Computed values

We ran AM05 on Sr2HFCl2 (P-4m2) and found that its conduction-band effective mass is 0.52 m_e.

We ran GGA-PBEsol on Ta2CAs (R3m) and found that its Debye temperature from elastic constants is 429.4 K.

We ran GGA-PBEsol on CsAgSiF6 (P312) and found that its calculated band gap Eg is 3.34 eV.

We ran GGA-PBEsol on LaLu3S4F4 (Imm2) and found that its static dielectric constant ε0 is 24.9.

As measured, CaMoO4 (I41/a) has a refractive index of 1.974 (powellite, tetragonal, at 589 nm). When scheelite-type calcium molybdate (I41/a) is calculated with HSE06+BSE, the EB of the lowest-lying direct exciton is 1.368 eV, the first bright exciton energy EX is 3.837 eV and the refractive index n at 589 nm with electron-hole interaction is 2.107.

When ordered Zr0.5Ti0.5N (Pmmn) is calculated with rSCAN (remark: doubtful: it includes the strain energy of another functional's geometry), the enthalpy of formation is -1.94 eV per atom.

Experiment gives Zr2AlC (P63/mmc) a density of 5.3 g/cm³ (theoretical density from lattice parameters) and a = 3.323, c = 14.57 Å (powder XRD). We ran r2SCAN meta-GGA on 211 MAX phase Zr2AlC and found that its crystallographic density Dx is 5.286 g/cm^3, its average nearest-neighbor distance is 2.486 angstrom, its unit cell dimension a is 3.319 angstrom, its unit cell dimension c is 14.59 angstrom and its average distance from the Zr site to its 3 nearest neighbors is 2.296 angstrom.

We ran GGA-PBEsol on MoRh (P4/mmm) and found that its vL (polycrystal) is 6.653 km/s, its polycrystalline shear wave velocity is 3.720 km/s and its Debye temperature from elastic constants is 508.4 K.